Calculated properties

| Crystal | Symmetry | System | lab value | Method | Remark | Result |
|---|---|---|---|---|---|---|
| MgZnGa | P63/mmc | - | - | r2SCAN | - | heat of formation -0.11 eV atom⁻¹ |
| BaMg2AgGa | I4mm | - | - | PBEsol | doubtful: it relaxed to a cell whose proportions differ from the given one's by over 8% | theoretical band gap 0.00 eV |
| MoP2 | Cmc2_1 | under +6.75% shear between [001] and [010] | unstrained MoP2 (orthorhombic Cmc21): band gap = 0 eV (metallic, no gap) | HSE06 | - | theoretical band gap 0.00 eV |
| ZnAl2SnP4 | I-42m | - | - | r²SCAN+SOC | - | heat of formation -0.51 eV atom⁻¹ |
| ZnTe | - | - | volume = 28.22 Å³/atom (diffraction) | PET-OMat-S+D3(BJ) (machine-learned potential) | - | volume 28.2 A^3/atom |
| CrMn2Ga | Fm-3m | - | - | PBEsol | doubtful | bulk modulus B 224 GPa |
| Cd2Ge2As3P | C2 | - | - | PET-MAD-S 1.6 (machine-learned potential) | - | volume 24.5 A^3/atom |
| ZrGe | Cmcm | - | - | PET-OMAD-S (machine-learned potential) | - | volume 18.3 A^3/atom |
| MAX-phase Ti2GaN | - | - | - | BLYP | - | electronic DOS in a window of about ±0.2 eV centered on the Fermi energy 0.418 states/eV per atom |
| Ca2AgY | P4mm | - | - | PET-OMAD-S (machine-learned potential) | - | bulk modulus B 30 GPa |
| ZrSn5N8 | R-3m | - | - | LDA | - | volume 12.9 A^3/atom |
| Nb2S5 | C2/m | - | - | PBEsol | without LO-TO splitting | maximum zone-center phonon frequency (no LO-TO splitting) 509 cm^-1 |
| InAl2GaO6 | Cm | - | - | PBEsol | - | static dielectric constant 10.5 |
| Sr3Ga2O6 | I4/mmm | - | - | LDA | - | heat of formation -2.76 eV atom⁻¹ |
| Ni2GeSb | P-6m2 | - | - | PET-OMat-S (machine-learned potential) | - | volume 15.8 A^3/atom |
| NaSnAs | P3m1 | - | - | RPA@r²SCAN | - | heat of formation -0.40 eV atom⁻¹ |
| beta′-MoO3 | P2_1/c | +1% isotropic strain within the (001) plane | MoO3 (orthorhombic alpha-MoO3, Pnma): smallest direct gap = 3.2 eV (nanostructure, diffuse reflectance spectroscopy) | PBEsol | - | theoretical E_g^dir 1.217 eV |
| Ga2B2As2PSb | P2 | - | - | PBEsol | - | bulk modulus B 92 GPa |
| Li2Ba2SbBi | P-6m2 | - | - | SG4 | - | CBM effective mass 0.31 m_e |
| ZrNb2Mo3 | P4/mmm | on the lattice of TiNb2Mo3 | - | HISS | - | theoretical band gap 0.00 eV |
| TiCoCuAl | Pmm2 | - | - | r2SCAN | - | volume 12.9 A^3/atom |
| Sr2MgBN3 | P4/mmm | - | - | PET-OMAD-S (machine-learned potential) | - | c44 20.41 GPa; isotropic Poisson ratio (VRH) 0.326; longitudinal acoustic velocity (polycrystalline average) 5.603 km/s; polycrystalline transverse sound velocity 2.847 km/s; Debye characteristic temperature from elastic data 381.1 K |
| CaLa2Zn | P4/mmm | -0.8% isotropic strain within the (100) plane | - | r2SCAN | - | unit-cell edge length c 9.021 Å; ρ 4.725 g/cc; mean distance to the closest neighbouring atom 3.356 Å; shortest Zn–neighbor distance in the first coordination shell 3.196 Å; longest Zn bond length in the first coordination shell 3.196 Å; out-of-plane strain ε_⊥ for the (100) orientation 0.656 % |
| Cu4Zn2Sn2Se7S | P1 | pressurized to 1.5 GPa | - | r2SCAN | - | longest Zn bond length in the first coordination shell 2.470 Å; relative volume change -2.154 % |
| D022-Mn3Ga | I4/mmm | +1% strain applied along the [001] axis | - | PBEsol | without LO-TO splitting | maximum zone-center phonon frequency (no LO-TO splitting) 274 cm^-1 |
| PbBiF5 | C2/c | - | - | HSE06 | - | theoretical band gap 4.70 eV |
| Mg2NbPd3 | P4/mmm | -1% biaxial strain in the (100) plane | - | HSE06 | - | volume 15.6 A^3/atom |
| YSc2Ga2N5 | R-3m | - | - | r2SCAN | - | lowest zone-center optical phonon frequency (negative if imaginary) 80.55 cm^-1; lattice thermal conductivity κ_⊥ (normal to c) at room temperature 5.819 W/(m K) |
| Ca10CuAg | I4/mmm | +2.4% biaxial strain in the (110) plane | - | rev-vdW-DF2 | - | theoretical band gap 0.00 eV |
| ZrIrGe | P-6m2 | - | - | mBEEF | - | heat of formation -0.90 eV atom⁻¹ |
| Cd2Mg2SSe3 | P3m1 | - | - | r2SCAN | - | m_h* (harmonic average over directions) 0.472 m_e |
| NiAgIn | F-43m | - | - | MS2 | - | volume 17.8 A^3/atom |